{"formula": "MnFeCo2Ge2", "sg": "No. 26", "xc": "GGA-PBEsol", "unit-cell parameter a [Å]": 3.729, "unit-cell parameter b [Å]": 6.984, "c-axis length [Å]": 5.533, "theoretical density [g/cm3]": 8.618, "⟨dNN⟩ [Å]": 2.357}
{"formula": "Cs4K2SbP", "sg": "No. 187", "xc": "GGA-PBEsol", "unit-cell parameter a [Å]": 5.974, "c-axis length [Å]": 11.49, "theoretical density [g/cm3]": 3.564, "⟨dNN⟩ [Å]": 3.581}
{"formula": "Cu3AgIn5", "sg": "No. 119", "xc": "r²SCAN", "unit-cell parameter a [Å]": 4.417, "c-axis length [Å]": 18.64, "theoretical density [g/cm3]": 7.966, "⟨dNN⟩ [Å]": 2.676, "shortest Ag–X distance (X in the first shell) [Å]": 2.689, "maximum first-shell Ag–neighbour separation r_max [Å]": 3.123}
{"formula": "HfCo2Sn", "sg": "No. 131", "case": "NM calculation", "xc": "GGA-PBEsol", "unit-cell parameter a [Å]": 6.120, "c-axis length [Å]": 6.296, "theoretical density [g/cm3]": 11.69, "⟨dNN⟩ [Å]": 2.659, "measured": "HfCo2Sn (AlCu2Mn type, Fm-3m): density 11.56 g/cm³ (X-ray density)"}
{"formula": "CdCl2-type CoCl2", "xc": "r²SCAN+rVV10", "unit-cell parameter a [Å]": 3.518, "c-axis length [Å]": 17.09, "theoretical density [g/cm3]": 3.530, "⟨dNN⟩ [Å]": 2.426, "shortest distance between cobalt and a neighbouring atom [Å]": 2.426, "measured": "a = 3.544 Å (CdCl2 type), density 3.356 g/cm³ (given as specific gravity)"}
{"formula": "HfGe2", "sg": "Cmcm", "case": "+3% uniaxial strain along [100]", "xc": "r²SCAN", "unit-cell parameter a [Å]": 3.895, "unit-cell parameter b [Å]": 14.88, "c-axis length [Å]": 3.715, "theoretical density [g/cm3]": 9.986, "⟨dNN⟩ [Å]": 2.683, "shortest Hf–X distance (X in the first shell) [Å]": 2.775, "measured": "HfGe2 (Cmcm): a = 3.793 Å (polycrystal, powder X-ray diffraction, on the paper's own axes)"}
{"formula": "SrCu2GeS4", "sg": "No. 154", "xc": "HSE", "unit-cell parameter a [Å]": 6.152, "c-axis length [Å]": 15.28, "theoretical density [g/cm3]": 4.135, "⟨dNN⟩ [Å]": 2.349, "shortest Sr–X distance (X in the first shell) [Å]": 3.118, "maximum first-shell Sr–neighbour separation r_max [Å]": 3.890, "measured": "SrCu2GeS4 (trigonal): density 4 g/cm³ (directly measured, not X-ray)"}
{"formula": "chalcopyrite AgInTe2", "xc": "HSE", "unit-cell parameter a [Å]": 6.530, "c-axis length [Å]": 12.83, "theoretical density [g/cm3]": 5.803, "⟨dNN⟩ [Å]": 2.810, "shortest Te–X distance (X in the first shell) [Å]": 2.810, "maximum first-shell Te–neighbour separation r_max [Å]": 2.812, "measured": "a = 6.42, c = 12.59 Å (chalcopyrite, 298 K), density 6.12 g/cm³ (chalcopyrite, X-ray)"}
{"formula": "BaAu2P4", "sg": "No. 70", "case": "4 GPa", "xc": "HSE", "unit-cell parameter a [Å]": 6.461, "unit-cell parameter b [Å]": 8.724, "c-axis length [Å]": 21.19, "theoretical density [g/cm3]": 7.287, "⟨dNN⟩ [Å]": 2.385, "shortest P–X distance (X in the first shell) [Å]": 2.184, "measured": "BaAu2P4 (Fddd): a = 6.517, b = 8.867, c = 21.844 Å (293 K, diffraction, on the paper's own axes)"}
{"formula": "CrBi4Te7", "sg": "No. 12", "case": "+1.6% (010) biaxial strain", "xc": "GGA-PBEsol", "unit-cell parameter a [Å]": 14.25, "unit-cell parameter b [Å]": 4.260, "c-axis length [Å]": 13.27, "theoretical density [g/cm3]": 7.587, "⟨dNN⟩ [Å]": 2.938, "shortest Te–X distance (X in the first shell) [Å]": 2.716}
{"formula": "D022 NbPd3", "case": "+2.4% (001) biaxial strain", "xc": "r²SCAN", "unit-cell parameter a [Å]": 3.999, "c-axis length [Å]": 7.817, "theoretical density [g/cm3]": 10.95, "⟨dNN⟩ [Å]": 2.796, "shortest Nb–X distance (X in the first shell) [Å]": 2.796, "maximum first-shell Nb–neighbour separation r_max [Å]": 2.827, "measured": "unstrained NbPd3 (I4/mmm): a = 3.87, c = 7.96 Å (diffraction)"}
{"formula": "CsRb2RhO4", "sg": "No. 119", "case": "-2% uniaxial strain parallel to [001]", "xc": "HSE", "unit-cell parameter a [Å]": 6.623, "c-axis length [Å]": 7.614, "theoretical density [g/cm3]": 4.682, "⟨dNN⟩ [Å]": 2.269, "shortest O–X distance (X in the first shell) [Å]": 1.837, "maximum first-shell O–neighbour separation r_max [Å]": 1.837}
{"formula": "W2V2S5Te3", "sg": "Pm", "case": "-1.5% biaxial strain in the (100) plane", "xc": "r²SCAN+D3(BJ)", "unit-cell parameter a [Å]": 5.731, "unit-cell parameter b [Å]": 3.238, "c-axis length [Å]": 13.08, "theoretical density [g/cm3]": 6.936, "⟨dNN⟩ [Å]": 2.438, "shortest V–X distance (X in the first shell) [Å]": 2.303}
{"formula": "La4CuIn3", "sg": "No. 123", "xc": "r²SCAN", "unit-cell parameter a [Å]": 3.729, "c-axis length [Å]": 16.75, "theoretical density [g/cm3]": 6.870, "⟨dNN⟩ [Å]": 3.335}
{"formula": "Be2HgZnTeSe3", "sg": "No. 8", "case": "-0.8% (001) biaxial strain", "xc": "r²SCAN", "unit-cell parameter a [Å]": 27.41, "unit-cell parameter b [Å]": 3.946, "c-axis length [Å]": 6.911, "theoretical density [g/cm3]": 5.937, "⟨dNN⟩ [Å]": 2.378, "shortest Be–X distance (X in the first shell) [Å]": 2.234}
{"formula": "PdAu2", "sg": "Fmmm", "xc": "r²SCAN", "unit-cell parameter a [Å]": 4.122, "unit-cell parameter b [Å]": 4.125, "c-axis length [Å]": 11.76, "theoretical density [g/cm3]": 16.62, "⟨dNN⟩ [Å]": 2.814}
{"formula": "HoSCl", "sg": "No. 59", "case": "8 GPa", "xc": "rev-vdW-DF2", "unit-cell parameter a [Å]": 3.900, "unit-cell parameter b [Å]": 5.073, "c-axis length [Å]": 6.676, "theoretical density [g/cm3]": 5.845, "⟨dNN⟩ [Å]": 2.610, "shortest S–X distance (X in the first shell) [Å]": 2.622}
{"formula": "In2Al2Ga2Te5Se", "sg": "Cm", "case": "+1.5% uniaxial strain along [010]", "xc": "HSE06+D3", "unit-cell parameter a [Å]": 17.85, "unit-cell parameter b [Å]": 4.167, "c-axis length [Å]": 10.73, "theoretical density [g/cm3]": 4.901, "⟨dNN⟩ [Å]": 2.615, "shortest Ga–X distance (X in the first shell) [Å]": 2.428}
{"formula": "LiNaPb2Cl6", "sg": "No. 146", "case": "ordering with R3 symmetry, 25% of pairs unlike", "xc": "r²SCAN", "unit-cell parameter a [Å]": 7.126, "c-axis length [Å]": 18.53, "theoretical density [g/cm3]": 4.016, "⟨dNN⟩ [Å]": 2.695}
{"formula": "zircon-type LuVO4", "xc": "HSE", "unit-cell parameter a [Å]": 7.053, "c-axis length [Å]": 6.224, "theoretical density [g/cm3]": 6.219, "⟨dNN⟩ [Å]": 1.793, "shortest O–X distance (X in the first shell) [Å]": 1.698, "maximum first-shell O–neighbour separation r_max [Å]": 1.698, "measured": "a = 7.026, c = 6.231 Å (zircon), density 6.23 g/cm³ (zircon type)"}
{"formula": "MgZn2Cl6", "sg": "No. 12", "case": "-0.75% (001) biaxial strain", "xc": "r²SCAN+rVV10", "unit-cell parameter a [Å]": 15.38, "unit-cell parameter b [Å]": 3.538, "c-axis length [Å]": 7.184, "theoretical density [g/cm3]": 3.208, "⟨dNN⟩ [Å]": 2.459, "shortest Zn–X distance (X in the first shell) [Å]": 2.454}
{"formula": "In3Al2N4As", "sg": "No. 44", "case": "-0.8% (001) biaxial strain", "xc": "r²SCAN", "unit-cell parameter a [Å]": 3.398, "unit-cell parameter b [Å]": 3.551, "c-axis length [Å]": 25.39, "theoretical density [g/cm3]": 5.739, "⟨dNN⟩ [Å]": 2.073, "shortest In–X distance (X in the first shell) [Å]": 2.153}
{"formula": "C22H14N2O2S", "sg": "No. 15", "case": "+0.8% (100) biaxial strain", "xc": "r²SCAN+D3(BJ)", "unit-cell parameter a [Å]": 19.05, "unit-cell parameter b [Å]": 11.00, "c-axis length [Å]": 8.481, "theoretical density [g/cm3]": 1.444, "⟨dNN⟩ [Å]": 1.175, "shortest O–X distance (X in the first shell) [Å]": 1.434, "measured": "C22H14N2O2S (C2/c): a = 19.249, b = 11.102, c = 8.547 Å (single crystal, 293.1 K, single-crystal X-ray diffraction, on the paper's own axes)"}
{"formula": "FeBiO4", "sg": "No. 109", "xc": "r²SCAN", "unit-cell parameter a [Å]": 6.873, "c-axis length [Å]": 6.254, "theoretical density [g/cm3]": 7.394, "⟨dNN⟩ [Å]": 1.909}